## Ti3TaAl2C2 [P3m1], +0.75% (10-10) biaxial strain
PET-OMAD-S (machine-learned potential) results
mean atomic volume: 13.9 Å³/atom

## C14H8N2 [P21]
HSE06+D3(BJ) results
remark: doubtful: this method may have relaxed the cell to another structure than the given one
mean atomic volume: 10.3 Å³/atom
experimental value: volume 10.79 Å³/atom (173 K, diffraction)

## Ga2InPAs2 [P3m1]
GFN1-xTB (tight binding) results
mean atomic volume: 24.2 Å³/atom

## In5GaAl2N4Sb4 [Pm]
GGA-PBEsol results
mean atomic volume: 22.0 Å³/atom

## MgIr2O6 [Cmmm]
MACE-MPA-0 (machine-learned potential) results
mean atomic volume: 11.1 Å³/atom

## Sc10Sb3P5Te2 [Amm2]
MACE-MPA-0 (machine-learned potential) results
mean atomic volume: 22.3 Å³/atom

## Nb4Ta3Mo2 [P-3m1], at a pressure of 2 GPa
HSEsol+SOC results
mean atomic volume: 16.7 Å³/atom

## Au4Ge [P4/nbm]
r2SCAN+SOC results
mean atomic volume: 18.5 Å³/atom

## Ta4ZnSnC2 [P-6m2]
PET-OMat-S (machine-learned potential) results
mean atomic volume: 15.2 Å³/atom

## GaB3NPAs2 [Cm]
r²SCAN results
mean atomic volume: 12.7 Å³/atom

## PbGe3 [P-4m2]
WC results
mean atomic volume: 27.0 Å³/atom

## LiAu2F6 [P321]
SevenNet-l3i5 (machine-learned potential) results
mean atomic volume: 14.8 Å³/atom

## W3Nb [Cmcm]
PET-OMat-S (machine-learned potential) results
mean atomic volume: 16.6 Å³/atom

## C2H8CdI2N4Te2 [P21/c]
rVV10 results
mean atomic volume: 17.8 Å³/atom

## tristrontium aluminate [I4/mmm]
GGA-PBEsol results
mean atomic volume: 12.8 Å³/atom

## VPt2Al4 [R-3m], ε_[1-100] = +1%, uniaxial
r²SCAN results
remark: not the ground state
mean atomic volume: 15.5 Å³/atom

## Co2S [Cmcm]
r2SCAN+D3(BJ) results
mean atomic volume: 13.5 Å³/atom

## WTiMo2Se8 [Imm2]
r2SCAN+rVV10 results
mean atomic volume: 21.0 Å³/atom

## CaCrCoC2 [I-4m2], UUD spin structure
GGA-PBEsol results
mean atomic volume: 12.0 Å³/atom

## TiV4Pt3 [Cmmm]
r²SCAN results
mean atomic volume: 14.4 Å³/atom

## Lu5Se4P [I4/mmm]
SevenNet-l3i5 (machine-learned potential) results
mean atomic volume: 22.2 Å³/atom

## Au4Pt3 [Imm2]
PET-OMat-S (machine-learned potential) results
mean atomic volume: 16.9 Å³/atom

## HgCdSSe [P3m1]
r²SCAN results
mean atomic volume: 27.6 Å³/atom

## Li2AgP [Cmcm]
r²SCAN results
mean atomic volume: 16.6 Å³/atom